DFT results

When the indium aluminum arsenide In3Al4As7 (No. 160) is calculated with PBEsol, the hole mass (harmonic mean over directions) is 0.127 m_e, the shear modulus (Hill average) is 33.06 GPa, the Young's modulus (Hill average) is 84.66 GPa, the elastic constant C11 is 114.4 GPa and the elastic constant C12 is 41.98 GPa.
When CdCu2SiS4 (Pmn21) (on the lattice of MnCu2SiS4) is calculated with HLE17, the calculated band gap is 2.1 eV. Experiment gives unstrained CdCu2SiS4 (orthorhombic, Pmn21) a band gap of 2.45 eV.
When RhAg5 (P4/mmm) is calculated with r2SCAN+rVV10, the volume is 16 Å³/atom.
We ran HSE06 on the Ca-La-Ru-Sn compound CaLaRu2Sn2 (No. 99) and found that its bulk modulus is 71 GPa.
We ran r2SCAN on Nb (No. 70) and found that its density of states within about 0.2 eV of the Fermi level is 1.072 states/eV per atom and its mean Fermi velocity is 5.744 10⁵ m/s.
We ran LDA on the gold indium telluride AuInTe4 (No. 12) (remark: doubtful: it includes the strain energy of another functional's geometry) and found that its formation energy is -0.1 eV/atom.
We ran HSE06@PBE on monoclinic RuP4 and found that its calculated band gap is 1.3 eV. Measurements on it find a band gap of 0.38 eV (r, CdP4 type, powder, 300 to 500 K, thermal gap, twice the resistivity activation energy, resistivity vs temperature).
When the lanthanum iridium zinc boride LaIr2Zn2B (No. 123) is calculated with MACE-MPA-0 (machine-learned potential), the volume is 17 Å³/atom.
We ran optB88-vdW on the palladium iridium germanide PdIrGe (No. 186) and found that its formation energy is -0.1 eV/atom.
When hexagonal TiB2 is calculated with PBEsol (remark: doubtful: two programs disagree under PBEsol), the resistivity at 300 K is 6 μΩ cm. Experimentally, it has a resistivity of 7 μΩ cm.
We ran HSE06 on Ge2Si (No. 156) (biaxial ε∥ = -1.5%, (0001) plane) and found that its calculated band gap is 1.0 eV.
We ran GW (G0W0@HSE06) on FeScF6 (R-3) and found that its calculated band gap is 8.8 eV.
When Ni3In2Se2 (R-3m) (-0.75% biaxial strain in the (11-20) plane) is calculated with PBEsol+DMFT, the largest lasting moment of a d shell in the paramagnet is 0.075 μB, the largest instantaneous moment of a d shell is 0.980 μB and the mass enhancement of the quasiparticles is 1.295.
When the calcium rhodium copper boride Ca2Rh3Cu2B4 (No. 69) is calculated with r2SCAN+rVV10, the formation energy is -0.3 eV/atom.
When the Mg-Hf-Zn-Ga compound MgHfZnGa (No. 47) (biaxial ε∥ = +1.5%, (010) plane) is calculated with PBEsol, the lowest optical phonon at the zone centre (negative if imaginary) is 116.0 cm⁻¹.
When VNbWC3 (I4mm) (+1.5% uniaxial strain along [100]) is calculated with WC, the density of states within about 0.2 eV of the Fermi level is 0.481 states/eV per atom.
We ran optB88-vdW on Ta3Nb2W (Cmmm) and found that its density of states within about 0.2 eV of the Fermi level is 1.209 states/eV per atom.
We ran LDA on As2SO (P-1) (remark: doubtful: it includes the strain energy of another functional's geometry) and found that its energy of mixing from AsS and AsO in the C2/m structure is 22.83 meV/atom.
When the niobium titanium ruthenium nitride NbTi2RuN4 (No. 156) is calculated with r2SCAN (remark: doubtful), the resistivity from phonons at 300 K (in the basal plane) is 131.8 μΩ cm, the resistivity from phonons at 300 K (along c) is 311.9 μΩ cm, the electron-phonon coupling constant λ is 0.946 and the electrons' mean free path at 300 K is 1.151 nm.
When the iridium platinum silicide IrPtSi2 (No. 26) is calculated with BEEF-vdW, the formation energy is -0.7 eV/atom.
When ordered Ba0.2Sr0.2Ca0.6O (No. 8) is calculated with PBEsol, the bulk modulus is 96 GPa.
We ran LDA on the titanium telluride TiTe2 (No. 227) (remark: without LO-TO splitting) and found that its highest zone-center phonon is 259 cm-1.
We ran PBEsol on AlCu (P6/mmm) (+2.4% uniaxial strain along [1-100], other dimensions held) and found that its lowest optical phonon at the zone centre (negative if imaginary) is 83.55 cm⁻¹.
When kawazulite (Bi2Te2Se) is calculated with HSE06+D3(BJ), the calculated band gap is 0.4 eV. Experiment gives it a band gap of 0.3 eV (kawazulite, rhombohedral tetradymite-type, single crystal, 295 K, infrared reflectance with Kramers-Kronig analysis).